MnZn [Pm-3m, cubic] | RPBE (remark: not the ground state) | volume: 14 Å³/atom; vs observed: volume = 14.47 Å³/atom (diffraction)
Mg2AsI [P3m1], -0.75% biaxial strain in the (10-10) plane | DFT (PBEsol) | lattice constant c: 7.126 Å | density: 3.987 g/cm³ | mean distance to the nearest neighbour: 2.681 Å | shortest distance from I to its first shell of neighbours: 2.814 Å | longest distance from I to its first shell of neighbours: 3.071 Å | strain normal to the (10-10) plane: 0.422 %